Simulation summary

matlockite-type BaClF (P4/nmm) / r²SCANh / lattice parameter a 4.401 Å / lattice constant c 7.235 Å [experiment: a = 4.394 Å]
FeSi-type OsSi (P213) / B3LYP / lattice parameter a 4.825 Å [experiment: a = 4.729 Å]
hexagonal lanthanum bromide / revTPSS / lattice parameter a 8.043 Å / lattice constant c 4.502 Å [experiment: a = 7.97, c = 4.51 Å (Y(OH)3 type)]
europium(III) fluoride (Pnma, No. 62) / revPBE (remark: it relaxed far from the starting structure) / lattice parameter a 6.401 Å / lattice parameter b 7.149 Å / lattice constant c 5.134 Å [experiment: a = 6.623, b = 7.018, c = 4.396 Å (293 K, X-ray diffraction, on the paper's own axes)]